Task: estimate the PBEsol result for Sr3AlO (strontium aluminum oxide) [Pm-3m].
Answer: V/N 27 Å³/atom

Task: estimate the r2SCAN+D4 result for CaHP [Pnma].
Answer: V/N 18 Å³/atom

Q: What does HSE06 give for Cs3RbNa2P2 (cesium rubidium sodium phosphide) [P3m1] (remark: doubtful: it relaxed to a cell whose proportions differ from the given one's by over 8%)?
A: The V/N is 40 Å³/atom.

Task: estimate the LDA result for BaCdCu2P2 [P-3m1].
Answer: V/N 18 Å³/atom

Task: estimate the r2SCAN result for HgCd5Se4Te2 [P3m1].
Answer: V/N 31 Å³/atom

Task: estimate the HSE12 result for VRh3 [Pm-3m] (+1.5% uniaxial strain along [111]).
Answer: V/N 13 Å³/atom
Experimentally, unstrained VRh3 (Pm-3m) has a volume of 13.66 Å³/atom (diffraction).

Q: What does Tersoff (force field) give for ordered Ge0.25Si0.75 [R-3] (uniaxially strained by -0.5% along [0001])?
A: The V/N is 19 Å³/atom.

Task: estimate the PET-OMat-S (machine-learned potential) result for NaCeS2 (sodium cerium sulfide) [R-3m].
Answer: V/N 25 Å³/atom

Q: What does PBEsol give for MoB3 (molybdenum boride) [R-3m] (+2.4% biaxial strain parallel to (0001))?
A: The V/N is 9 Å³/atom.

Q: What does r2SCAN+D3(BJ) give for ordered Ga0.5Al0.5N [P4/nmm] (P = 2 GPa)?
A: The V/N is 9 Å³/atom.

Q: What does r2SCAN give for ScNbO4 [Cmc21] (+2.4% biaxial strain in the (001) plane)?
A: The V/N is 13 Å³/atom.

Task: estimate the PBEsol result for GaSbO4 [P2/c].
Answer: V/N 11 Å³/atom

Q: What does SOGGA give for intermetallic ScZrRuPt [F-43m]?
A: The V/N is 17 Å³/atom.

Q: What does r2SCAN give for Li2MnSnSe4 [I-4] (-1.5% biaxial strain in the (001) plane)?
A: The V/N is 25 Å³/atom.

Task: estimate the LDA result for h-BN [P63/mmc] (-0.5% uniaxial strain along [11-20]).
Answer: V/N 9 Å³/atom
Experimentally, unstrained BN (P63/mmc) has a volume of 9.04 Å³/atom (diffraction).

Q: What does MACE-MPA-0 (machine-learned potential) give for MgCo2B2 (magnesium cobalt boride) [I4/mmm]?
A: The V/N is 10 Å³/atom.

Task: estimate the PET-OMat-S (machine-learned potential) result for ordered Cd0.25Zn0.75O [R-3m].
Answer: V/N 11 Å³/atom

Task: estimate the WC result for KRb3Pt2H4 [P-4m2].
Answer: V/N 25 Å³/atom

Task: estimate the r2SCAN result for HgPb3S2Se2 [Pmm2].
Answer: V/N 27 Å³/atom

Q: What does PBEsol give for intermetallic Hf2PdAg [P4/mmm]?
A: The V/N is 18 Å³/atom.

Task: estimate the vdW-DF3-opt1 result for intermetallic HfNb2Mo [Immm].
Answer: V/N 18 Å³/atom

Task: estimate the rSCAN result for ZrSnO4 (zirconium tin oxide) [Cmmm] (P = 8 GPa).
Answer: V/N 12 Å³/atom

Task: estimate the PBEsol result for Heusler MnCo2Sb [Fm-3m] (P = 1.5 GPa).
Answer: V/N 13 Å³/atom

Q: What does SevenNet-l3i5 (machine-learned potential) give for intermetallic BaCd2AgZn [I4mm]?
A: The V/N is 27 Å³/atom.